{"formula": "ScB5N6", "sg": "P3m1, trigonal", "xc": "r2SCAN+D3(BJ)", "average volume per atom [Å³ per atom]": 10.5}
{"formula": "GeSc2Te4", "sg": "I-4m2", "xc": "PET-OMat-S (machine-learned potential)", "remark": "without LO-TO splitting", "ω_max(Γ) [cm⁻¹]": 217}
{"formula": "GeBiSbTe4", "sg": "C2/m, monoclinic", "case": "+1% biaxial strain in the (001) plane", "xc": "PET-OMat-S (machine-learned potential)", "strain energy [meV/atom]": 0.824, "mean in-plane normal stress in the tension-positive convention [GPa]": 0.456}
{"formula": "ordered ScGa0.5Al0.5O3", "sg": "Cm, monoclinic", "case": "-1.5% uniaxial strain along [100]", "xc": "PBEsol", "average volume per atom [Å³ per atom]": 10.5}
{"formula": "copper magnesium phosphide (CuMg4P3)", "sg": "P-6m2, hexagonal", "case": "at 1 GPa", "xc": "PET-OMat-S (machine-learned potential)", "average volume per atom [Å³ per atom]": 18.7}
{"formula": "CuI", "sg": "P3m1", "case": "-1% biaxial strain in the (0001) plane", "xc": "GLLB-SC", "directionally averaged hole effective mass (harmonic mean) [mₑ]": 0.585, "lab value": "unstrained CuI (F-43m): hole mass = 1.4 m_e (from emission band temperature shift, exciton-electron collision emission)"}
{"formula": "TaWCo6", "sg": "P-6m2", "case": "-1.2% uniaxial strain along [11-20]", "xc": "EAM (force field)", "average volume per atom [Å³ per atom]": 12.3}
{"formula": "strontium hafnium telluride (SrHfTe6)", "case": "free-standing 2D crystal, +1% biaxial strain in its plane", "xc": "revPBE", "remark": "doubtful", "work function φ [eV]": 4.98}
{"formula": "SiGa", "sg": "I-4m2, tetragonal", "case": "on the lattice of SiSn", "xc": "LDA", "average DOS within approximately ±0.2 eV of the Fermi level [states/eV per atom]": 0.545, "average Fermi velocity [10⁵ m/s]": 9.699}
{"formula": "GeBi2Se2Te2", "sg": "I-4m2, tetragonal", "xc": "LDA", "E_form [eV/atom]": -0.08}
{"formula": "Nowotny–Juza lithium zinc phosphide", "case": "+1% biaxial strain in the (001) plane", "xc": "PBE", "ε(0)": 16.6, "lab value": "unstrained LiZnP (zincblende, F-43m): static permittivity = 9.6"}
{"formula": "MoSTe", "sg": "R3m", "case": "-1.2% biaxial strain in the (0001) plane", "xc": "PBE+D3(BJ)", "calculated band-gap energy [eV]": 0.40}
{"formula": "magnesium hafnate (MgHfO3)", "sg": "C2/m, monoclinic", "xc": "PBE", "effective mass of electrons [mₑ]": 0.42}
{"formula": "Cd2SeTe", "sg": "R3m", "xc": "PBE", "elastic constant C33 [GPa]": 66.05, "elastic constant C44 [GPa]": 12.07, "VRH Poisson's ratio": 0.340, "polycrystalline P-wave velocity [km s⁻¹]": 3.257, "aggregate shear-wave velocity VS [km s⁻¹]": 1.603, "ΘD (elastic) [K]": 167.2}
{"formula": "RbCaBr2I", "sg": "Pmma, orthorhombic", "case": "-2.4% uniaxial strain along [001]", "xc": "PET-OMat-S+D3(BJ) (machine-learned potential)", "average volume per atom [Å³ per atom]": 38.6}
{"formula": "YAl4BN6", "sg": "P3m1, trigonal", "case": "at 12 GPa", "xc": "LDA", "calculated band-gap energy [eV]": 2.65}
{"formula": "rock-salt MgS", "sg": "Fm-3m", "xc": "CHGNet 0.3.0 (machine-learned potential)", "average volume per atom [Å³ per atom]": 17.9, "lab value": "volume = 17.61 Å³/atom (diffraction)"}
{"formula": "LuNi2B2C", "sg": "I4/mmm", "case": "at 6 GPa", "xc": "PBE", "unit cell dimension a [Å]": 3.437, "c-axis lattice parameter [Å]": 10.45, "mass density [g cm⁻³]": 8.769, "avg. NN distance rNN [Å]": 1.832, "shortest C–neighbor distance in the first coordination shell [Å]": 1.483, "maximum distance from C to its first-shell neighbors [Å]": 1.483, "lab value": "LuNi2B2C (I4/mmm) at ambient pressure: a = 3.463 Å (298 K)"}
{"formula": "Fe-Pd-Pt-Ni compound Fe5Pd2PtNi2", "sg": "P4mm, tetragonal", "xc": "r²SCAN", "net magnetic moment μ [μ_B/atom]": 1.78}
{"formula": "strontium scandium niobium oxide (Sr2ScNbO6)", "sg": "Amm2, orthorhombic", "xc": "MACE-MPA-0 (machine-learned potential)", "VRH shear modulus G [GPa]": 58.86, "modulus of elasticity (Hill average) [GPa]": 152.3, "VRH Poisson's ratio": 0.294, "polycrystalline P-wave velocity [km s⁻¹]": 6.433, "aggregate shear-wave velocity VS [km s⁻¹]": 3.477, "ΘD (elastic) [K]": 479.9}
{"formula": "lanthanum aluminum phosphide (LaAlP2)", "sg": "P3m1, trigonal", "xc": "PBEsol", "average volume per atom [Å³ per atom]": 27.0}
{"formula": "GeZr2O6", "sg": "C222, orthorhombic", "xc": "SevenNet-0 (machine-learned potential)", "E_form [eV/atom]": -2.62}
{"formula": "Ba2TiPbO6", "sg": "P4/mmm", "xc": "SevenNet-0 (machine-learned potential)", "VRH shear modulus G [GPa]": 75.74, "modulus of elasticity (Hill average) [GPa]": 187.2, "elastic constant C11 [GPa]": 218.0, "elastic constant C12 [GPa]": 65.17, "elastic constant C13 [GPa]": 66.48, "elastic constant C33 [GPa]": 232.4}
{"formula": "zinc tin telluride (Zn3Sn2Te5)", "sg": "C2/m, monoclinic", "xc": "PBEsol", "mass density [g cm⁻³]": 6.893, "avg. NN distance rNN [Å]": 2.854, "unit cell dimension a [Å]": 13.10, "lattice constant b [Å]": 5.976, "c-axis lattice parameter [Å]": 9.272, "angle β between the conventional lattice vectors a and c [°]": 134.7}
{"formula": "Ni3Au3Sn2", "sg": "R-3m", "xc": "r²SCAN", "average volume per atom [Å³ per atom]": 16.2}
{"formula": "ordered Hf0.5Zr0.5MoSi", "sg": "Pmc2_1, orthorhombic", "xc": "PET-OMat-S (machine-learned potential)", "VRH shear modulus G [GPa]": 107.6, "modulus of elasticity (Hill average) [GPa]": 268.4, "VRH Poisson's ratio": 0.248, "polycrystalline P-wave velocity [km s⁻¹]": 6.131, "aggregate shear-wave velocity VS [km s⁻¹]": 3.550, "ΘD (elastic) [K]": 458.1}
{"formula": "ordered ZnSe0.5S0.5", "sg": "P3m1, trigonal", "xc": "PBEsol", "remark": "without LO-TO splitting", "ω_max(Γ) [cm⁻¹]": 330}
{"formula": "hafnium vanadium silicide (HfVSi4)", "sg": "Amm2, orthorhombic", "xc": "PBE", "E_form [eV/atom]": -0.40}
{"formula": "B3 lithium chloride", "xc": "PBE+D3", "remark": "doubtful: it includes the strain energy of another functional's geometry", "E_form [eV/atom]": -1.97, "lab value": "LiCl (Fm-3m): formation enthalpy = -408.5 kJ/mol (compiled standard enthalpy)"}
{"formula": "δ-tungsten mononitride", "case": "+3.6% uniaxial strain along [1-100]", "xc": "LDA", "lowest optical phonon frequency at Γ (imaginary shown as negative) [cm⁻¹]": 447.8}
{"formula": "sodium lanthanum titanate (NaLaTi2O6)", "sg": "P4/mmm, tetragonal", "case": "at 12 GPa", "xc": "revPBE+U", "K0 [GPa]": 218}
{"formula": "silver platinum silicide (Ag3Pt3Si2)", "sg": "Pmmm, orthorhombic", "xc": "PBEsol", "average volume per atom [Å³ per atom]": 15.1}